Calculated properties

formula	symmetry	system	method	V/N [A^3/atom]	measured
CsK2InCl6	R3	+1% biaxial strain in the (0001) plane	LDA	31.0	-
MoW$_3$S$_7$O	Pm	-	rVV10	17.9	-
Ti$_2$CoAl$_3$ intermetallic	P4/mmm	-	HISS	14.3	-
TaRh$_3$Zn$_2$ intermetallic	P4/mmm	-	r2SCAN	14.3	-
Mo$_2$W$_2$S$_7$Se	P3m1	biaxial ε$_∥$ = +1.5%, (0001) plane	rVV10	19.3	-
AlIn$_2$BN$_4$	I$\bar{4}$	+2% strain applied along the [110] axis	PBEsol+D3(BJ)	11.1	-
HgCu$_2$SiSSe$_3$	Cm	-	PBEsol	21.2	-
AlB$_2$PAs$_2$	Imm2	-	PET-OMat-S (machine-learned potential)	16.1	-
thallium(I) sulfide	P$\bar{3}$m1	-	HSE06	33.4	volume 28.71 Å³/atom (diffraction)
gold tin antimonide AuSn$_2$Sb	R$\bar{3}$m	biaxial ε$_∥$ = +1%, (0001) plane	PET-OMAD-S (machine-learned potential)	25.1	-
cesium indium oxide CsInO$_2$	R$\bar{3}$m	-	PBEsol	16.7	-
lithium aluminum iridium oxide Li$_2$AlIrO$_4$	P2/m	biaxial ε$_∥$ = +2%, (100) plane	PBEsol	9.2	-
Ga$_3$InTe$_3$S	P3m1	biaxial ε$_∥$ = -2%, (0001) plane	PET-OMAD-S+D3(BJ) (machine-learned potential)	26.4	-
La$_3$ZnIn$_2$ intermetallic	P4/mmm	biaxial ε$_∥$ = +0.75%, (001) plane	PET-MAD-S 1.6 (machine-learned potential)	28.9	-
Zr3Sc3Ru2Pd4	I4/mmm	-	HSE06	17.8	-
strontium titanium zirconium oxide Sr$_3$Ti$_2$ZrO$_9$	P$\bar{3}$m1	biaxial ε$_∥$ = +2.4%, (0001) plane	PET-OMAD-S+D3(BJ) (machine-learned potential)	12.6	-
vanadium tungsten germanide V$_6$WGe	Pm$\bar{3}$	-	WC	13.5	-
aluminum hafnium nitride AlHf$_4$N$_4$	I4/m	-	MACE-MPA-0 (machine-learned potential)	12.3	-
germanium dioxide	Ima2	-	r2SCAN+D3(BJ)	18.8	GeO2 (P42/mnm): volume 9.26 Å³/atom (diffraction)
barium cobalt oxide Ba$_2$CoO$_3$	Immm	-	PBEsol	16.1	-
molybdenum silicide Mo$_2$Si	P4/nmm	-	PET-OMat-S (machine-learned potential)	15.1	-
SnCs$_2$Cl$_4$IBr	I4mm	-	SCAN0	34.4	-
AlBN$_2$	Pmn2$_1$	biaxial ε$_∥$ = +2%, (100) plane	PBEsol	8.3	-
hcp Al	P63/mmc	+1.6% uniaxial strain along [0001]	vdW-DF3-opt1	16.6	unstrained Al (Fm-3m): volume 16.41 Å³/atom (diffraction)
YPd2As2	P-3m1	-	HISS+SOC	19.4	-
Mg$_2$CoSn intermetallic	P6$_3$/mmc	+2% strain applied along the [11$\bar{2}$0] axis	r2SCAN+rVV10	18.1	-
Zn$_3$S$_2$Se	I$\bar{4}$m2	biaxial ε$_∥$ = -0.5%, (100) plane	Stillinger-Weber (force field)	20.8	-
francium iron fluoride FrFeF$_6$	R$\bar{3}$m	-	r2SCAN+rVV10	17.2	-
delafossite CuGaO2	R-3m	+0.5% biaxial strain in the (10-10) plane	r2SCAN	11.0	unstrained CuGaO2 (R-3m): volume 11.32 Å³/atom (diffraction)
CaZnSn	P63mc	at 1 GPa	MS2	22.8	CaZnSn (P63mc) at ambient pressure: volume 23.86 Å³/atom (diffraction)
hafnium titanium sulfide HfTiS$_4$	Pmn2$_1$	-	r2SCAN	22.3	-
HfPd$_2$Ni intermetallic	I4/mmm	-	r2SCAN	14.9	-